trigonal BAl₂N₂As (P3m1, #156); DFT-HSE06; mean electron effective mass 0.28 m_e
orthorhombic AgCd₂AlS₄ (Aem2, #39); SevenNet-0 (machine-learned potential); volume 24.0 Å³/atom
tetragonal AgAlO₂ (I-42d, #122); N12; volume 12.4 Å³/atom; vs expt.: AgAlO2 (P63/mmc): volume = 11.09 Å³/atom (diffraction)
tetragonal NiCoSi (P4/nmm, #129); MACE-MPA-0 (machine-learned potential); bulk modulus 183 GPa
K2NaYb3S6 (C2/m); DFT-PBEsol; volume 23.6 Å³/atom
tetragonal Fe₂InSi (P4/mmm, #123); DFT-PBEsol (remark: doubtful); elastic constant C11 297.1 GPa; elastic constant C12 120.2 GPa; elastic constant C13 105.3 GPa
orthorhombic Ta₃CuAu₂Zn₆ (Cmmm, #65); DFT-r2SCAN; lattice constant a 4.009 Å; lattice constant b 12.04 Å; lattice constant c 7.563 Å; density 12.67 g/cm³; mean distance to the nearest neighbour 2.695 Å
CN2OSe2 (P212121), at 4 GPa; rev-vdW-DF2 (remark: doubtful: the cell isn't fully relaxed); mean electron effective mass 0.95 m_e
rock-salt HfC (Fm-3m, #225); DFT-PBEsol; density of states within about 0.2 eV of the Fermi level 0.142 states/eV per atom
TaFeB (Cmcm), at 8 GPa; DFT-HSE06; density of states within about 0.2 eV of the Fermi level 0.181 states/eV per atom; spin polarisation near the Fermi level -25.40 %; largest spin moment on one atom 2.835 μB
tetragonal Ti₂RuNiP₂ (I-42d, #122); MACE-MPA-0 (machine-learned potential); elastic constant C44 40.01 GPa; Poisson's ratio (Hill average) 0.403; longitudinal speed of sound in a polycrystal 6.176 km/s; transverse speed of sound in a polycrystal 2.495 km/s; elastic Debye temperature 341.9 K
rhombohedral C₁₂H₁₂CrO₆ (R3, #146), at 1 GPa; HSE06+D3(BJ) (remark: without LO-TO splitting); highest zone-center phonon frequency 3375 cm-1
rock-salt SnC; PET-MAD-S 1.6 (machine-learned potential); energy relative to the R3m structure 515.0 meV/atom
α-cristobalite SiO₂; DFT-HSE06; mean electron effective mass 0.55 m_e; vs expt.: SiO2 (amorphous): electron mass = 0.5 m_e (film, tunnelling effective mass, thermally grown thin oxide, Fowler-Nordheim tunnelling)
tetragonal CdCN₂ (I-42d, #122), on the lattice of ZnCN2; DFT-PBEsol; computed smallest direct gap 2.477 eV
ludlockite PbFe₄As₁₀O₂₂, +1% biaxial strain in the (001) plane, other dimensions held; r2SCAN+rVV10 (remark: not the ground state); mean distance to the nearest neighbour 1.820 Å; shortest distance from Pb to its first shell of neighbours 2.519 Å; longest distance from Pb to its first shell of neighbours 2.940 Å
monoclinic MnTaSe₃ (P2₁/m, #11); rVV10; volume 21.3 Å³/atom
orthorhombic ZnHg₃STe₃ (Pmm2, #25); PET-OMAD-S (machine-learned potential); shear modulus (Hill average) 14.40 GPa; Young's modulus (Hill average) 39.06 GPa; Poisson's ratio (Hill average) 0.356; longitudinal speed of sound in a polycrystal 2.944 km/s; transverse speed of sound in a polycrystal 1.391 km/s; elastic Debye temperature 149.7 K
tetragonal Ni₁₂AlSi₃ (P4/mmm, #123); DFT-PBEsol; volume 10.5 Å³/atom
CaCdCu4O6 (Pmm2); SevenNet-0 (machine-learned potential); formation energy -1.05 eV/atom
orthorhombic Sn₂STe (Amm2, #38); DFT-HSE06; computed band gap 0.40 eV
tetragonal Pt₂SSe (P-4m2, #115); SevenNet-0 (machine-learned potential); formation energy -0.33 eV/atom
TiPtTe4 (P2/m), at 1.5 GPa; r2SCAN+D3(BJ); density of states within about 0.2 eV of the Fermi level 0.517 states/eV per atom
B2 TiCo; TPSS; net magnetic moment 0.45 μB/atom
monoclinic FeMnO₃ (P2₁/m, #11), at 4 GPa; MACE-MPA-0 (machine-learned potential); volume 10.9 Å³/atom
tetragonal Hf₂Co₂Ag (P4/mbm, #127); DFT (LDA); formation energy -0.35 eV/atom
monoclinic Te₄As₃PO₂ (Cm, #8); r2SCAN-L; computed band gap 0.41 eV
tetragonal PtCu₃ (P4/nmm, #129); DFT-PBEsol; volume 12.3 Å³/atom
monoclinic CrRu₂Ir₆ (C2/m, #12); DFT-PBEsol; density of states within about 0.2 eV of the Fermi level 0.897 states/eV per atom
cubic Hf₂Co₆C (Fm-3m, #225); PET-OMat-S (machine-learned potential); bulk modulus 207 GPa
triclinic C₁₆H₁₂N₈Se₂ (P-1, #2), at 1.5 GPa; mBJ (remark: doubtful); mean electron effective mass 6.29 m_e
Sr3Al2O6 (I4/mmm), +1.2% biaxial strain in the (100) plane; DFT-PBEsol; mean electron effective mass 0.53 m_e